Simulation summary

* 4H-SiC in P63mc, neutral C interstitial, 32-atom cell: PBEsol+D3 calculated largest gap near EF 0.281 eV, calculated energy gap between occupied and unoccupied states 0.144 eV [lab value: undoped SiC (4H, P63mc): band gap 3.26 eV (below 5 K)]
* alpha-Si3N4 in P31c, neutral Si-on-N antisite (site 4 of 4), 28-atom cell: HSE06@PBE calculated largest gap near EF 2.350 eV, calculated energy gap between occupied and unoccupied states 1.643 eV, total magnetization of the cell 1 μB, maximum spin magnetic moment on a single atom 0.251 μB [lab value: undoped Si3N4 (P31c): optical gap 5.6 eV (powder, diffuse reflectance edge)]
* α-GeSe in Pnma: r2SCAN+rVV10 calculated largest gap near EF 1.016 eV, calculated energy gap between occupied and unoccupied states 1.016 eV [lab value: band gap 1.2 eV (optical)]
* CdMgSSe in Pmm2, point defect Br(Se), 1 in every 8 substituted: DFT-r2SCAN calculated largest gap near EF 2.025 eV, calculated energy gap between occupied and unoccupied states 0.000 eV
* Co2ZnS4 in Fd-3m: DFT-HSE06 calculated largest gap near EF 1.685 eV, calculated energy gap between occupied and unoccupied states 1.685 eV
* Ga4Se3S in P3m1: DFT (LDA) calculated largest gap near EF 0.669 eV, calculated energy gap between occupied and unoccupied states 0.669 eV
* MgSr2B2O6 in C2/m, point defect Ge(B), 25% Ge doping: HSE06@PBE calculated largest gap near EF 2.326 eV, calculated energy gap between occupied and unoccupied states 1.424 eV, total magnetization of the cell 1 μB, maximum spin magnetic moment on a single atom 0.173 μB [lab value: undoped MgSr2B2O6 (C2/m): optical gap 7.21 eV (single crystal, UV cut-off edge in transmission)]
* Zn5MgS6 in P3m1, point defect Se(S) (site 4 of 6), 1 in every 18 substituted: DFT-HSE06 calculated largest gap near EF 3.293 eV, calculated energy gap between occupied and unoccupied states 3.293 eV
* SnSi4C5 in P3m1, neutral Li interstitial, 30-atom cell: LAK calculated largest gap near EF 0.992 eV, calculated energy gap between occupied and unoccupied states 0.000 eV
* ZrHf3O8 in Pmm2: HSE06@PBE calculated largest gap near EF 6.382 eV, calculated energy gap between occupied and unoccupied states 6.382 eV
* YSc4N5 in C2/m, point defect V(Sc)× (site 2 of 2), simulation box of 50 atoms: HSE03 (remark: doubtful: the moment doesn't fit the electron count, so bands are partly filled on this k-mesh) calculated largest gap near EF 0.840 eV, calculated energy gap between occupied and unoccupied states 0.000 eV, total magnetization of the cell 2.165 μB, maximum spin magnetic moment on a single atom 0.579 μB
* ZrPtS4 in P3m1: DFT (LDA) calculated largest gap near EF 0.287 eV, calculated energy gap between occupied and unoccupied states 0.287 eV
* AlBaSiH in P3m1, point defect Ti(Al), biaxially strained by +0.5% in the ordered crystal's own (0001) plane, 1 out of 9: PBE+rVV10L calculated largest gap near EF 0.734 eV, calculated energy gap between occupied and unoccupied states 0.000 eV
* SnSi2Ge3 in I-4m2, point defect C(Ge) (next to 4 Si), 6.67% C doping: HSE06@PBE calculated largest gap near EF 0.752 eV, calculated energy gap between occupied and unoccupied states 0.752 eV
* Cd2Zn3S3Se2 in Cm, P substituting for S (next to 4 Zn), 1 in 9: DFT-PBE calculated largest gap near EF 0.986 eV, calculated energy gap between occupied and unoccupied states 0.000 eV
* Nb4Ag2O11 in R3c, point defect Cl(O) (site 5 of 5), 1 in every 22 substituted: B3LYP calculated largest gap near EF 3.048 eV, calculated energy gap between occupied and unoccupied states 0.392 eV, total magnetization of the cell 0.999 μB, maximum spin magnetic moment on a single atom 0.206 μB [lab value: undoped Nb4Ag2O11 (R3c): band gap 3.1 eV]
* Al2Mg3O6 in R3m, point defect V(Mg)× (site 2 of 3), simulation box of 44 atoms: DFT-PBEsol calculated largest gap near EF 3.019 eV, calculated energy gap between occupied and unoccupied states 0.280 eV
* LaYO3 in P3m1, Zr substituting for Y, 16.7% Zr: DFT-PBEsol calculated largest gap near EF 3.219 eV, calculated energy gap between occupied and unoccupied states 0.114 eV
* ZnCdMg2S2O2 in Pm, point defect N(O) (next to 2 Mg), 25% N doping: WC calculated largest gap near EF 0.481 eV, calculated energy gap between occupied and unoccupied states 0.000 eV
* Si2GeN4 in P21/m: TPSS calculated largest gap near EF 3.793 eV, calculated energy gap between occupied and unoccupied states 3.793 eV
* Nb2ZrSrO8 in C2, point defect Zr(Nb)× (site 1 of 2), simulation box of 24 atoms: DFT-PBE calculated largest gap near EF 3.096 eV, calculated energy gap between occupied and unoccupied states 0.000 eV
* w-BN: GFN1-xTB (tight binding) calculated largest gap near EF 9.658 eV, calculated energy gap between occupied and unoccupied states 9.658 eV [lab value: BN (phase not stated): band gap 6.4 eV (300 K, indirect)]
* GeSi5N8 in I-4: HSE06@PBE calculated largest gap near EF 5.174 eV, calculated energy gap between occupied and unoccupied states 5.174 eV
* 2H-WSe2, point defect Cu(i)×, simulation box of 24 atoms: r2SCAN+rVV10 calculated largest gap near EF 0.565 eV, calculated energy gap between occupied and unoccupied states 0.000 eV [lab value: undoped WSe2 (P63/mmc): band gap 1.16 eV (single crystal, indirect, photocurrent spectroscopy)]
* HfSi5N8 in I-4, point defect V(Si)× (site 2 of 2), simulation box of 28 atoms: HSE06@PBE (remark: doubtful: the cell, or its vacuum, may be too small for this result) calculated largest gap near EF 2.169 eV, calculated energy gap between occupied and unoccupied states 1.403 eV, total magnetization of the cell 2 μB, maximum spin magnetic moment on a single atom 0.233 μB
* Si5Ge3 in P-43m, point defect In(Si) (next to 4 Si), 10% In doping: DFT-r2SCAN calculated largest gap near EF 0.306 eV, calculated energy gap between occupied and unoccupied states 0.000 eV
* Hf2SrBaO6 in Imm2: vdW-DF-C09 calculated largest gap near EF 3.796 eV, calculated energy gap between occupied and unoccupied states 3.796 eV
* Mg3S2Se in R3: DFT-PBEsol calculated largest gap near EF 2.974 eV, calculated energy gap between occupied and unoccupied states 2.974 eV
* NiZnRb2Cl6 in P-3, point defect V(Cl)×, simulation box of 30 atoms: DFT-HSE06 (remark: doubtful) calculated largest gap near EF 1.401 eV
* ZnBaAsF in P4/nmm, point defect V(Ba)×, simulation box of 32 atoms: DFT-PBEsol calculated largest gap near EF 0.342 eV, calculated energy gap between occupied and unoccupied states 0.000 eV
* AlInP2 in P3m1, point defect Sn(Al) (site 1 of 2), 1 in every 8 substituted: PBEsol+D3(BJ) calculated largest gap near EF 0.305 eV, calculated energy gap between occupied and unoccupied states 0.000 eV [lab value: Al0.5In0.5P (alloy, F-43m): smallest direct gap 2.69 eV (film, 5 K)]
* Al2TeSe in P3m1, point defect Sb(Te) (site 1 of 2), 1 in every 8 substituted: DFT (LDA) calculated largest gap near EF 0.565 eV, calculated energy gap between occupied and unoccupied states 0.000 eV